{"compound": "MgCu4Sn-type YMgNi₄", "method": "r2SCAN", "ρ_calc [g/cm³]": 6.91, "energy relative to competing phases [meV atom⁻¹]": -41, "E_coh per atom [eV per atom]": 4.41, "total DOS at the Fermi energy [per eV per atom]": 0.60}
{"compound": "Sc₃MgFe₂Si₄", "space_group": "Cm, #8", "method": "r2SCAN", "ρ_calc [g/cm³]": 3.89, "energy relative to competing phases [meV atom⁻¹]": 46, "E_coh per atom [eV per atom]": 4.77, "total DOS at the Fermi energy [per eV per atom]": 0.28}
{"compound": "LiDyS₂", "space_group": "R3̄m, #166", "method": "HSE06", "remark": "4f levels left out", "calculated E_g [eV]": 2.70}
{"compound": "ordered Na₁.₅Li₀.₅O", "space_group": "Ibam, #72", "method": "r2SCAN", "calculated E_g [eV]": 2.75}
{"compound": "Ruddlesden-Popper Ba2ZrO4", "space_group": "I4/mmm", "method": "r2SCAN", "bulk modulus [GPa]": 117}
{"compound": "CsRu(PO₄)₂", "space_group": "C2/m, #12", "method": "r2SCAN", "maximum local magnetic moment [Bohr magnetons]": 1.47, "μ_0M [T]": 0.00, "energy advantage of parallel spin alignment over the best alternative arrangement [meV per magnetic atom]": -65.7}
{"compound": "LaCoGe", "space_group": "I4₁md, #109", "method": "PBE", "G-modulus [GPa]": 28, "Young's modulus of elasticity [GPa]": 76}
{"compound": "HfTi₂N₃Cl₃", "space_group": "Aea2, #41", "method": "HSE06", "calculated E_g [eV]": 1.87}
{"compound": "Na₄SnO₃", "space_group": "P1̄, #2", "method": "PBE", "calculated smallest direct gap [eV]": 1.87}
{"compound": "Mn₄FeAl₃", "space_group": "I4/mmm, #139", "method": "r2SCAN", "total magnetic moment per atom [μB/atom]": 1.71}
{"compound": "MnCoP", "space_group": "P4/nmm, #129", "method": "r2SCAN", "maximum local magnetic moment [Bohr magnetons]": 3.43, "μ_0M [T]": 0.00, "magnitude of the spin polarisation P at the Fermi energy [%]": 0.0, "energy advantage of parallel spin alignment over the best alternative arrangement [meV per magnetic atom]": -48, "experimental value": "MnCoP (Pnma): saturation moment per atom = 1.01 μB (powder, magnetization)"}
{"compound": "CsF₂", "space_group": "I4/mmm, #139", "method": "r2SCAN", "calculated E_g [eV]": 1.96}